First-principles data

| formula | space group | system | measured | method | remark | result |
|---|---|---|---|---|---|---|
| CdHgPBr | Pmm2 | +1.5% uniaxial strain along [010] | - | GGA-PBEsol | - | first-shell Br bond distance (max.) 3.075 Å; strain averaged over the two transverse directions -0.539 % |
| NbSn₃O₈ | #166 | at 2.5 GPa | - | GGA-PBEsol | doubtful: the average over energy may be far from the value at the Fermi level itself, and can even change the other way | density of states within about 0.4 eV of the Fermi energy 0.226 states/eV per atom |
| Al₂B₂N₃P | #25 | at 2 GPa | - | rev-vdW-DF2 | - | electron effective mass m* 0.42 mₑ |
| SnSi₅C₆ | #156 | uniaxial strain ∥ [1-100]: -3% | - | HSE06@PBE | - | theoretical energy band gap 1.04 eV |
| Sn₄SSe₃ | #123 | - | - | revTPSS | - | V/N 26.1 Å3/atom |
| perovskite potassium metatantalate | - | +2.4% (111) biaxial strain, out-of-plane dimension fixed | unstrained KTaO3 (Pm-3m): smallest direct gap = 4.35 eV (single crystal, spectroscopic ellipsometry) | GW (G0W0@LDA) | - | theoretical direct band gap 4.035 eV |
| Hg4SeTe2S | P1 | - | - | Stillinger-Weber (force field) | - | V/N 29.9 Å3/atom |
| PbZrSe₃ | #194 | fixed BaZrSe₃ cell | - | r²SCAN | doubtful | density of states within about 0.2 eV of the Fermi energy 0.060 states/eV per atom |
| TaWC₂ | #123 | - | - | GGA-PBE | - | V/N 10.8 Å3/atom |
| BaCa₂PAs | #99 | - | - | SevenNet-l3i5 (machine-learned potential) | - | V/N 37.2 Å3/atom |
| GeSiO₄ | #9 | under biaxial strain of +0.8% in the (001) plane | - | PBE0@PBE | - | theoretical direct band gap 6.794 eV |
| CdMg4SSe4 | Imm2 | - | - | GGA-PBE | - | electron effective mass m* 0.19 mₑ |